DFT results

When tetragonal Mg2OTe (space group P4/nmm) is calculated with r2SCAN meta-GGA, the volume is 17.6 Å³ per atom.

We ran r2SCAN meta-GGA on Ni18TlAl12Te2 (space group P4/mmm) and found that its volume is 13.3 Å³ per atom.

We ran r2SCAN meta-GGA on orthorhombic K3NbO3(O2) (space group Pnma) and found that its volume is 18.0 Å³ per atom.

When hexagonal Sc2GeN (space group P6_3/mmc) is calculated with r2SCAN meta-GGA, the volume is 15.3 Å³ per atom.

When YTe3 (space group Cmcm) is calculated with vdW-DF-cx, the volume is 29.2 Å³ per atom.

We ran r2SCAN meta-GGA on monoclinic In2(CN2)3 (space group C2/m) and found that its volume is 14.0 Å³ per atom.

We ran r2SCAN meta-GGA on Hg3Ga2S6 (space group C2) (no spin) and found that its volume is 24.5 Å³ per atom.

When MgZn3S4 (space group P-43m) is calculated with r²SCAN+rVV10, the volume is 20.1 Å³ per atom.

We ran r²SCAN+rVV10 on orthorhombic Cu2MgGeSe4 (space group Pmn2_1) and found that its volume is 22.3 Å³ per atom.

When hexagonal Sc2Os3Ga (space group P6_3/mmc) is calculated with r2SCAN meta-GGA, the volume is 16.5 Å³ per atom.

We ran HSE06 hybrid DFT on AlTiAsO6 (space group P42nm) and found that its volume is 9.4 Å³ per atom.

When trigonal GeSbBr (space group P-3m1) is calculated with r²SCAN+D4, the volume is 32.8 Å³ per atom.

We ran r²SCAN+rVV10 on monoclinic Fe(SCN)2 (iron(II) thiocyanate) (space group C2/m) and found that its volume is 16.4 Å³ per atom. When Fe(SCN)2 (C2/m) is measured, the volume is 16.92 Å³/atom (10 K, diffraction).

We ran optB86b-vdW on trigonal Na2Li7As3 (space group P-3m1) and found that its volume is 15.7 Å³ per atom.

We ran r2SCAN meta-GGA on LiBaLaMoO6 (space group R3) and found that its volume is 12.9 Å³ per atom.

When rhombohedral NaYTe2 (space group R-3m) is calculated with r²SCAN+rVV10, the volume is 31.1 Å³ per atom.

When cubic Y3Au3Sb4 (space group I-43d) is calculated with r2SCAN meta-GGA, the volume is 24.3 Å³ per atom. Experimentally, Y3Au3Sb4 (I-43d) has a volume of 23.66 Å³/atom (diffraction).

We ran r2SCAN meta-GGA on hexagonal Na2CaSi3B3 (space group P6_3/mcm) and found that its volume is 15.7 Å³ per atom.

We ran r2SCAN meta-GGA on orthorhombic YTcSi2 (space group Cmcm) and found that its volume is 18.3 Å³ per atom.

We ran r²SCAN+rVV10 on orthorhombic LuBiS3 (space group Pnma) and found that its volume is 23.8 Å³ per atom.

We ran r2SCAN meta-GGA on tetragonal Sr19In13 (space group P4/m) and found that its volume is 39.1 Å³ per atom.

When Dy5Mo(BO3)6 (space group P-1) is calculated with r2SCAN meta-GGA, the volume is 11.5 Å³ per atom.

When orthorhombic CaO2 (calcium peroxide) (space group Immm) (treated as non-magnetic) is calculated with r2SCAN meta-GGA, the volume is 12.7 Å³ per atom.

We ran r2SCAN meta-GGA on tetragonal Li4CaAl2 (space group I4/mmm) and found that its volume is 19.0 Å³ per atom.